r²SCAN+rVV10 predicts that sodium lithium dysprosium iodide (NaLi₂DyI₆) [#5] has a volume of 36.5 Å³ per atom. DFT (r2SCAN) gives ThMgCo₄ intermetallic [#216] a volume of 14.9 Å³ per atom. r²SCAN+rVV10 predicts that Co₂I₃Cl [#5] has a volume of 32.7 Å³ per atom. r²SCAN+rVV10 gives lithium gadolinium chloride (Li₃GdCl₆) [#12] a volume of 21.6 Å³ per atom. DFT (PBE) gives Gd₂Pt₁₇ intermetallic [#187] a volume of 18.0 Å³ per atom. DFT (r2SCAN) gives calcium scandium oxide (CaSc₅O₃) [#164] a volume of 16.3 Å³ per atom. DFT (r2SCAN) predicts that Li3Mn4O7 [R3] has a volume of 9.1 Å³ per atom. DFT (r2SCAN) gives rubidium barium gold oxide (RbBaAuO₂) [#65] a volume of 21.6 Å³ per atom. r²SCAN+U predicts that barium cobalt oxide (Ba₂Co₂O₅) [#15] has a volume of 16.1 Å³ per atom. r²SCAN+rVV10 gives KPaOF₄ [#12] a volume of 16.7 Å³ per atom. As measured, BaZnGe (P63/mmc) has a volume of 27.68 Å³/atom (diffraction). DFT (r2SCAN) predicts that barium zinc germanide (BaZnGe) [#109] has a volume of 27.3 Å³ per atom. DFT (r2SCAN) predicts that CsCu2F7 [P4/mmm] has a volume of 14.6 Å³ per atom.